Computed values

According to AM05, NiAg$_8$ [#139] has a formation energy of 0.1 eV per atom.
According to DFT (PBEsol), Rb$_2$CdF$_2$I$_2$ [#139] has a formation energy of -1.9 eV per atom.
At the PET-MAD-S 1.6 (machine-learned potential) level, Zn$_2$NF [#141] shows a formation energy of -1.0 eV per atom.
According to WC, TiIn$_6$ [#225] has a formation energy of 0.0 eV per atom.
According to SCAN+rVV10, ScGeTe$_3$ [#162] has a formation energy of -0.7 eV per atom.
At the HSE06 hybrid DFT level, HgCdSSe [#25] (remark: doubtful: it includes the strain energy of another functional's geometry) shows a formation energy of -0.5 eV per atom.
According to WC, CuSi$_2$ [#123] has a formation energy of 0.2 eV per atom.
According to r2SCAN meta-GGA, RbAgO$_2$ [#47] has a formation energy of -0.8 eV per atom.
At the DFT (PBEsol) level, Ag$_2$CdGeS$_2$Se$_2$ [#42] shows a formation energy of -0.3 eV per atom.
At the DFT-LDA level, Li$_2$BaCaAs$_2$ [#164] shows a formation energy of -1.1 eV per atom.
According to rVV10, TiMoS$_2$Te$_2$ [#187] has a formation energy of -0.7 eV per atom.
According to MACE-MPA-0 (machine-learned potential), beta-Nb2N [P-31m] has a formation energy of -0.9 eV per atom. Experiment gives it a formation enthalpy of -255.6 kJ/mol (298.15 K, combustion bomb calorimetry).